{"compound": "CO2Br2", "space_group": "C2/m", "method": "PET-MAD, harmonic (on a structure that the potential relaxed and DFT didn't)", "frequency of the softest zone-centre optic mode with a machine-learning interatomic potential (negative when imaginary) [cm^-1]": 16, "maximum phonon frequency at Γ from a machine-learned interatomic potential (no NAC) [cm^-1]": 2317, "lowest cell-doubling zone-boundary phonon frequency (MLIP, imaginary modes shown as negative) [cm^-1]": -32, "MLIP minimum phonon frequency ω_min (negative if imaginary, otherwise 0) [cm^-1]": -32, "highest phonon frequency from a machine-learned interatomic potential [cm^-1]": 2340}
{"compound": "orthorhombic Ti₂ZrO₂", "space_group": "Cmmm", "method": "r²SCAN", "volume [Å³/atom]": 12}
{"compound": "orthorhombic SnZrSe₂S", "space_group": "Pnma", "method": "HSE06+D3", "magnetic moment [μB/atom]": 0.0}
{"compound": "orthorhombic CrZrB₄", "space_group": "Cmmm", "system": "no spin", "method": "PBE", "formation energy from the elements [eV/atom]": -0.7}
{"compound": "triclinic C₃PO₂", "space_group": "P1", "method": "r²SCAN+rVV10", "mass per unit volume [g/cm^3]": 2.37, "cohesive energy (E_coh) [eV/atom]": 6.33, "electronic DOS g(EF) [per eV per atom]": 0.001}
{"compound": "orthorhombic NiLaO₃", "space_group": "Pnma", "method": "r²SCAN+U", "largest site-resolved magnetic moment [Bohr magnetons]": 1.31, "μ0M [T]": 0.20, "abs((N_↑ − N_↓)/(N_↑ + N_↓)) at EF [%]": 100, "energy of the lowest non-ferromagnetic order relative to the ferromagnetic state [meV per magnetic atom]": 29}
{"compound": "Pt6Be2Al7", "space_group": "R-3", "method": "r²SCAN", "calculated band gap [eV]": 0.0}
{"compound": "orthorhombic ThCuKS₃", "space_group": "Cmcm", "method": "r²SCAN", "volume [Å³/atom]": 25}
{"compound": "V5B10C2", "space_group": "Amm2", "method": "r²SCAN", "mass per unit volume [g/cm^3]": 4.77, "formation energy with respect to competing phases [meV per atom]": 155, "cohesive energy (E_coh) [eV/atom]": 6.44, "electronic DOS g(EF) [per eV per atom]": 0.33}
{"compound": "cubic BeLi₂Cl₄", "space_group": "Fd3̄m", "method": "r²SCAN", "mass per unit volume [g/cm^3]": 2.22, "formation energy with respect to competing phases [meV per atom]": 45, "cohesive energy (E_coh) [eV/atom]": 3.59}
{"compound": "double perovskite CrFeLa₂O₆", "space_group": "P2₁/c", "method": "r²SCAN+U", "mass per unit volume [g/cm^3]": 6.65, "formation energy with respect to competing phases [meV per atom]": 8}
{"compound": "tetragonal MnKP", "space_group": "P4/nmm", "method": "r²SCAN+rVV10", "largest site-resolved magnetic moment [Bohr magnetons]": 3.88, "μ0M [T]": 0.00, "energy of the lowest non-ferromagnetic order relative to the ferromagnetic state [meV per magnetic atom]": -679, "experiment": "ordered moment 3.96 μB (powder, for Mn, 12 K, neutron diffraction)"}